Simulation summary

Calculations on anhydrous calcium sulfate [I4_1/a] with HSE06 hybrid DFT yield a computed max. energy gap near EF of 8.251 eV and a computed HOMO-LUMO gap of 8.251 eV. Calculations on Sc on the Ba site in tetragonal barium tungsten oxide (on 1 of 8 sublattice sites) with optB88-vdW yield a computed max. energy gap near EF of 3.763 eV and a computed HOMO-LUMO gap of 0.176 eV. With BEEF-vdW, we obtain for a neutral S vacancy (next to 4 Cd) in Cd2 S2 Se1 Zn1 [Cm] (24 atoms per supercell) a computed max. energy gap near EF of 1.359 eV and a computed HOMO-LUMO gap of 1.359 eV. With HISS, we obtain for Cd1 Hg2 S2 Se1 [C2] a computed max. energy gap near EF of 2.096 eV and a computed HOMO-LUMO gap of 2.096 eV. Calculations on Ba3 Hf2 O9 Zr1 [P-3m1] with N12-SX yield a computed max. energy gap near EF of 5.157 eV and a computed HOMO-LUMO gap of 5.157 eV. With vdW-DF3-opt2, we obtain for Cd substituting for Zn (site 2 of 3) in Zn2SiO4-V [Imma] (1 in 8) a computed max. energy gap near EF of 2.159 eV and a computed HOMO-LUMO gap of 2.159 eV. In the lab, undoped Zn2SiO4 (willemite, R-3) shows a band gap of 5.4 eV. Calculations on a neutral S vacancy (next to 1 Be, 1 Cd and 2 Zn) in Be2Cd2Zn3S7 [Cm] (42-atom cell) with GW (G₀W₀@r2SCAN) yield a computed max. energy gap near EF of 3.257 eV and a computed HOMO-LUMO gap of 3.257 eV. Calculations on a neutral O vacancy (next to 1 Al) in Al2 Cd1 O6 Sn1 [P-3m1] (30 atoms per supercell) with r2SCAN+D3(BJ) yield a computed max. energy gap near EF of 0.754 eV and a computed HOMO-LUMO gap of 0.754 eV. With HISS, we obtain for La2 Na1 O6 Ru1 [P2_1/c] (remark: not the ground state) a computed max. energy gap near EF of 3.412 eV, a computed HOMO-LUMO gap of 3.412 eV and a maximum site-projected spin moment of 1.972 μ_B. As measured, it has an ordered moment of 1.87 μB (for Ru, at 4 K, by neutron diffraction, on a powder). With HSE06 hybrid DFT, we obtain for a neutral O vacancy (next to 1 W) in Ba3 O9 Sc2 W1 [P-3m1] (30 atoms per supercell) a computed max. energy gap near EF of 2.199 eV, a computed HOMO-LUMO gap of 0.819 eV, a net spin magnetization integrated over the cell of 0.000 μ_B and a maximum site-projected spin moment of 0.256 μ_B. With HISS, we obtain for monoclinic Rb2KYF6 a computed max. energy gap near EF of 9.609 eV and a computed HOMO-LUMO gap of 9.609 eV. Calculations on InGa3P2As2 [Pmm2] with AM05 yield a computed max. energy gap near EF of 0.668 eV and a computed HOMO-LUMO gap of 0.668 eV. With HSE12s, we obtain for a neutral I vacancy in I4 Se1 Tl2 [I4/mmm] (28 atoms per supercell) a computed max. energy gap near EF of 1.548 eV, a computed HOMO-LUMO gap of 1.548 eV, a net spin magnetization integrated over the cell of 1 μ_B and a maximum site-projected spin moment of 0.427 μ_B. With r2SCAN meta-GGA, we obtain for B on the Sn site in chalcopyrite zinc tin diphosphide [I-42d] (on 1 of 10 sublattice sites) a computed max. energy gap near EF of 1.422 eV and a computed HOMO-LUMO gap of 0.000 eV. When undoped ZnSnP2 (chalcopyrite, I-42d) is measured, the band gap is 1.45 eV. Calculations on a neutral Mg vacancy in Al3 In1 Mg2 O8 [C2/m] (28 atoms per supercell) with SCAN yield a computed max. energy gap near EF of 2.931 eV and a computed HOMO-LUMO gap of 0.508 eV. Calculations on Bi on the Te site in a sheet of Mo1 Se1 Te1 (on 1 of 12 sublattice sites) with r2SCAN meta-GGA yield a computed max. energy gap near EF of 0.864 eV and a computed HOMO-LUMO gap of 0.195 eV.